DFT results

- MgZnO2 (space group #141), (001) in-plane biaxial strain of -2.25%, no out-of-plane cell relaxation: r²SCAN calculated smallest direct gap 4.198 eV [experiment: MgZnO2 (alloy, P63mc): band gap = 4.5 eV (film)]
- ScAgSSe (space group #8), (010)-plane biaxial strain: -2%: revTPSS calculated smallest direct gap 1.429 eV
- InAl4P5 (space group #160), (0001) in-plane biaxial strain of +1%, no out-of-plane cell relaxation: r²SCAN+D4 calculated smallest direct gap 2.393 eV
- InGa2Al3P6 (space group #115), external pressure of 1.5 GPa: sX-LDA calculated smallest direct gap 1.878 eV
- SrBaO4 (space group #5), in the SrCaO4 lattice: DD-RSH-CAM calculated smallest direct gap 6.082 eV
- 3C-SiC (space group F-43m): LC-ωPBE calculated smallest direct gap 11.07 eV [experiment: smallest direct gap = 6.0 eV (3C, 298 K)]
- KTlAgTaSe4 (space group #23), in the KTlInTaSe4 lattice: rev-vdW-DF2 calculated smallest direct gap 1.144 eV
- Ga3AlN4 (space group #121), (001) in-plane biaxial strain of +2.4%, no out-of-plane cell relaxation: HSE calculated smallest direct gap 3.216 eV [experiment: Ga3AlN4 (alloy, P63mc): band gap = 3.95 eV (film, 106 nm, 300 K, spectroscopic ellipsometry)]
- LiZn2GaS4 (space group I-42m), at 15 GPa: r²SCAN0 calculated smallest direct gap 5.008 eV
- Sc4SSe3Te2 (space group R3m), on the lattice of In4SSe3Te2: HISS calculated smallest direct gap 2.442 eV
- Na2ZnCl4 (space group #65): HSE calculated smallest direct gap 5.724 eV
- wurtzite ZnS (space group P63mc), +1% biaxial strain in the (10-10) plane: HSE calculated smallest direct gap 3.324 eV [experiment: unstrained ZnS (2H, P63mc): band gap = 3.91 eV (2 K, gap at Gamma)]
- Al3PAs2 (space group I-4m2): HSEsol calculated smallest direct gap 2.442 eV
- Rb2K2SeS (space group #31), (010)-plane biaxial strain: -1%: GGA-PBEsol calculated smallest direct gap 2.120 eV
- Li5NBr2 (space group #71), shear strain of +3.38% between the [010] and [100] directions: B1WC calculated smallest direct gap 3.471 eV, elastic strain energy 1.532 meV/atom, shearing stress 0.867 GPa
- KSbS2 (space group #15), under uniaxial strain of -1.5% in the [010] direction: r²SCAN+D4 calculated smallest direct gap 1.877 eV [experiment: unstrained KSbS2 (C2/c): band gap = 1.67 eV (polycrystal, 300 K, database entry flagged as not calculated)]
- M'-YTaO4 (space group P2/c), +4.5% shear strain between [010] and [100]: HSE calculated smallest direct gap 6.100 eV, elastic strain energy 5.719 meV/atom, shearing stress 3.296 GPa [experiment: unstrained YTaO4 (C2/c): band gap = 5.0 eV (transmittance)]
- CBrN (space group #59), external pressure of 4 GPa: r²SCAN+D3(BJ) calculated smallest direct gap 5.207 eV
- KSrI3 (space group #63): r²SCAN calculated smallest direct gap 4.440 eV
- Ag2GeS2Te (space group #36): PBEsol+D3(BJ) calculated smallest direct gap 0.388 eV
- SrCdO2 (space group R-3m), on the lattice of SrCaO2: r²SCAN calculated smallest direct gap 2.582 eV
- PdAl2F6 (space group Fm-3m), on the lattice of PdTl2F6: DD-RSH-CAM calculated smallest direct gap 3.323 eV
- HfTiGe2C4 (space group #156), in the HfTiSi2C4 lattice: HSE calculated smallest direct gap 1.984 eV
- SrBaAgBi (space group #216): HSE calculated smallest direct gap 0.672 eV
- wurtzite CdS, shear strain of +2.25% between the [0001] and [1-100] directions: DSH calculated smallest direct gap 2.555 eV [experiment: unstrained CdS (P63mc): band gap = 2.5 eV]
- YAlO3 (space group P21/m): HSE calculated smallest direct gap 6.213 eV
- HfZr4Se10 (space group #164), under uniaxial strain of +1% in the [11-20] direction: HSE calculated smallest direct gap 1.712 eV
- ScAgW2O8 (space group I-4m2), at 7.5 GPa: DD-r²SCANH calculated smallest direct gap 3.429 eV
- Ba2La4SO7 (space group #160), (0001) in-plane biaxial strain of +4.5%, no out-of-plane cell relaxation: GGA-PBEsol calculated smallest direct gap 3.248 eV
- TlScF6 (space group #148), ε = +3.6% along [0001], all other strain components zero: M06-SX calculated smallest direct gap 6.998 eV
- InGaAl2P4 (space group #38), (001) in-plane biaxial strain of +1%, no out-of-plane cell relaxation: EV93 calculated smallest direct gap 1.777 eV
- SrZnO2 (space group #123): HSE (remark: doubtful) calculated smallest direct gap 1.523 eV [experiment: SrZnO2 (Pnma): band gap = 3.95 eV (nanostructure, optical absorption edge)]